formula; symmetry; system; functional; remark; result; experiment
rutile titanium dioxide; -; +1% biaxial strain in the (001) plane, other dimensions held; GW (G0W0@PBE); -; calculated lowest direct band-gap energy E_dir 3.234 eV; unstrained TiO2 (rutile, P42/mnm): smallest direct gap = 3.2 eV
GeC (germanium carbide); R3̄m; -; PBE0@PBE; -; calculated band gap 1.74 eV; -
ScPb2SbO6; Fm-3m; -; HSE06; -; calculated band gap 3.89 eV; -
NaBaZrBiO₆; P4/nmm; -0.5% uniaxial strain along [110]; PBE; -; electron band mass 0.38 m0; -
monoclinic nickel diphosphide; C2/c; +1.6% biaxial strain in the (100) plane; PW91; doubtful: the k-points may have missed a band edge, or a crossing of bands; direction-averaged hole mass mh (harmonic mean) 0.250 m0; -
ThCr2Si2-type LaPd₂As₂; -; -; LDA; -; minimum optical phonon frequency ω_min at the Γ point (imaginary modes negative) 35.20 1/cm; -
La₂ScAlO₆; I4/m; +0.8% biaxial strain in the (001) plane; r2SCAN; -; "strain energy 1.354 meV/atom; mean in-plane stress σ∥ (positive = tensile) 2.534 GPa"; -
WMoN2; Pmm2; -; PBE+SOC; doubtful: it includes the strain energy of another functional's geometry; heat of formation -0.20 eV/atom; -
In2AlP2As; P3m1; -; PBEsol; -; calculated lowest direct band-gap energy E_dir 0.550 eV; -
1T-TiSe2; P-3m1; -; LDA; -; atomic volume 20.3 Å3/atom; volume = 21.60 Å³/atom (diffraction)
Ta4Si3Ge; Pmmm; -; PET-OMat-S (machine-learned potential); -; atomic volume 16.2 Å3/atom; -
MgMnTe₂; R3m; -; PET-OMat-S (machine-learned potential); not the ground state; minimum optical phonon frequency ω_min at the Γ point (imaginary modes negative) 36.16 1/cm; -
monoclinic Gd2O3; C2/m; -2.4% biaxial strain in the (001) plane; CHGNet 0.3.0 (machine-learned potential); -; "strain energy 12.12 meV/atom; mean in-plane stress σ∥ (positive = tensile) -5.555 GPa"; -
NbTi; Pm-3m; -; PET-OMAD-S (machine-learned potential); -; atomic volume 16.8 Å3/atom; -
In2NSb; R3m; -0.75% uniaxial strain along [11-20]; r2SCAN; -; atomic volume 24.1 Å3/atom; -
Cs₂LiBiI₆; P4/mmm; -; HSE06@PBE; -; calculated band gap 0.87 eV; -